Simulation summary

Task: estimate the HSE06+D3(BJ) result for rhombohedral ZnGeSe3 (No. 148).
Answer: calculated band gap E_g 0.6 eV

As measured, LiInS2 (Pna21) has a band gap of 3.56 eV (295 K, optical transmittance).
Q: What does HSE06@PBE give for LiInS2 (I41/amd)?
A: The calculated band gap E_g is 1.8 eV.

Q: What does hybrid DFT (HSE06) give for hexagonal TaRu7 (No. 187)?
A: The calculated band gap E_g is 0.0 eV.

Task: estimate the DFT-PBEsol result for monoclinic Li2PbGeS3Se (No. 8) (biaxial ε_∥ = +1%, (010) plane).
Answer: calculated band gap E_g 1.8 eV

Task: estimate the hybrid DFT (HSE06) result for cubic VW (No. 227).
Answer: calculated band gap E_g 0.0 eV

Task: estimate the DFT (r2SCAN) result for 3R-copper indium oxide (+1% strain along [0001], no Poisson relaxation).
Answer: calculated band gap E_g 0.6 eV

Q: What does hybrid DFT (HSE06) give for orthorhombic Hf2V2CN3 (No. 65)?
A: The calculated band gap E_g is 0.0 eV.

Task: estimate the DFT-PBEsol result for rhombohedral CdZn4Se2Te3 (No. 160).
Answer: calculated band gap E_g 0.2 eV

Task: estimate the hybrid DFT (HSE06) result for K3Rh3TeSe5 (Cm).
Answer: calculated band gap E_g 1.7 eV

Q: What does hybrid DFT (HSE06) give for monoclinic Pb2HgSn3Se6 (No. 12) (-3% axial strain in the [010] direction)?
A: The calculated band gap E_g is 0.4 eV.

Task: estimate the LDA (VWN) result for tetragonal PTO (+1.5% [001]/[100] shear strain).
Answer: calculated band gap E_g 1.8 eV

Task: estimate the M08-HX result for monoclinic Zn5NiO6 (No. 12) (+4.5% [100]/[010] shear strain).
Answer: calculated band gap E_g 6.8 eV

Measurements on unstrained YN (Fm-3m) find a band gap of 1.5 eV.
Q: What does hybrid DFT (HSE06) give for YN (P63/mmc) (+1.5% shear strain between [1-100] and [11-20])?
A: The calculated band gap E_g is 1.7 eV.

Q: What does hybrid DFT (HSE06) give for monoclinic Ba2Cu2STeSe (No. 8) (biaxial ε_∥ = +1%, (001) plane)?
A: The calculated band gap E_g is 1.8 eV.

Q: What does DFT (r2SCAN) give for orthorhombic CoAl5 (No. 47)?
A: The calculated band gap E_g is 0.0 eV.

Task: estimate the DFT (r2SCAN) result for orthorhombic Rb3Br2Cl (No. 63) (constrained to the Cs3Br2Cl lattice).
Answer: calculated band gap E_g 4.6 eV